Task: estimate the r²SCAN result for NaSnSi (P4/nmm) (remark: without LO-TO splitting).
Answer: highest-frequency Γ mode without LO–TO splitting 253 cm^-1

Task: estimate the PET-OMAD-S (machine-learned potential) result for Cd3STe2 (I-4m2) (remark: without LO-TO splitting).
Answer: highest-frequency Γ mode without LO–TO splitting 234 cm^-1

Task: estimate the PET-OMat-S (machine-learned potential) result for Hf2NbCN2 (P-3m1) (remark: without LO-TO splitting).
Answer: highest-frequency Γ mode without LO–TO splitting 622 cm^-1

Q: What does GGA-PBEsol give for ordered Sn0.5Si0.5O2 (I-4) (-2.4% uniaxial deformation along [001]) (remark: without LO-TO splitting)?
A: The highest-frequency Γ mode without LO–TO splitting is 940 cm^-1.

Q: What does GGA-PBEsol give for Au2SnIn (P3m1) (remark: without LO-TO splitting)?
A: The highest-frequency Γ mode without LO–TO splitting is 138 cm^-1.

Q: What does r²SCAN give for Zr2RuC (P6_3/mmc) (remark: without LO-TO splitting)?
A: The highest-frequency Γ mode without LO–TO splitting is 511 cm^-1.

Task: estimate the GGA-PBEsol result for B27 TiSi (remark: without LO-TO splitting).
Answer: highest-frequency Γ mode without LO–TO splitting 465 cm^-1

Q: What does GGA-PBEsol give for cubic Laves phase LaAl2 (Fd-3m) (remark: without LO-TO splitting)?
A: The highest-frequency Γ mode without LO–TO splitting is 329 cm^-1.

Q: What does PET-MAD-S 1.6 (machine-learned potential) give for NbRuPtTi (P4mm) (remark: without LO-TO splitting)?
A: The highest-frequency Γ mode without LO–TO splitting is 277 cm^-1.

Task: estimate the GGA-PBEsol result for cubic BaCl2 (Fm-3m) (at 2 GPa) (remark: without LO-TO splitting).
Answer: highest-frequency Γ mode without LO–TO splitting 181 cm^-1

Q: What does GGA-PBEsol give for rhombohedral KNbO3 (R3m) (-1.5% biaxial strain in the (0001) plane) (remark: without LO-TO splitting)?
A: The highest-frequency Γ mode without LO–TO splitting is 586 cm^-1.
Experiment gives unstrained KNbO3 (R3m) a highest zone-centre phonon of 600 cm⁻¹ (A1(TO) frequency).

Q: What does PET-OMAD-S (machine-learned potential) give for half-Heusler NbCoSb (F-43m) (remark: without LO-TO splitting)?
A: The highest-frequency Γ mode without LO–TO splitting is 223 cm^-1.

Q: What does EAM (force field) give for NiAg (I41/amd) (remark: without LO-TO splitting)?
A: The highest-frequency Γ mode without LO–TO splitting is 211 cm^-1.

Task: estimate the LDA result for AgCuAl (P3m1) (remark: without LO-TO splitting).
Answer: highest-frequency Γ mode without LO–TO splitting 303 cm^-1

Q: What does PET-MAD-S 1.6 (machine-learned potential) give for YScInN3 (I4mm) (remark: without LO-TO splitting)?
A: The highest-frequency Γ mode without LO–TO splitting is 587 cm^-1.

Task: estimate the PET-OMAD-S (machine-learned potential) result for L12 AuCu3 (remark: without LO-TO splitting).
Answer: highest-frequency Γ mode without LO–TO splitting 218 cm^-1